formula  space group  case  theory  remark  result  measured
ordered In0.5Ga0.5Se0.5Te0.5  P-6m2  -  LDA  doubtful: it includes the strain energy of another functional's geometry  E_f -0.38 eV atom⁻¹  -
rock-salt TiN  Fm-3m  +1.6% biaxial strain in the (111) plane  GFN1-xTB (tight binding)  -  cell volume per atom 9.3 Å³ per atom  unstrained TiN (Fm-3m): volume 9.49 Å³/atom (diffraction)
TiMn2  P6_3/mmc  biaxially strained by -2.25% in the (0001) plane  r²SCAN  -  N(E) within ~0.4 eV of EF 1.163 states/eV per atom; half-trace of the in-plane stress tensor (compression negative) -8.449 GPa  -
YSc2GaN4  P4/mmm  -  r²SCAN  -  cell volume per atom 12.0 Å³ per atom  -
WMoTe4  P-6m2  -  HSE06@PBE  -  calculated energy band gap 1.12 eV  -
RuScAl2O6  R3  -  SevenNet-0 (machine-learned potential)  -  cell volume per atom 9.9 Å³ per atom  -
ZnAl6SiN8  Pm  (010)-plane biaxial strain: +1.5%, cell clamped out of plane  PET-OMat-S (machine-learned potential)  -  ΔE vs. the undeformed cell 6.697 meV atom⁻¹; half-trace of the in-plane stress tensor (compression negative) 6.486 GPa  -
InGa3AlN5  P1  P1 order with 80% unlike pairs  PET-OMAD-S (machine-learned potential)  -  E_f -0.64 eV atom⁻¹  -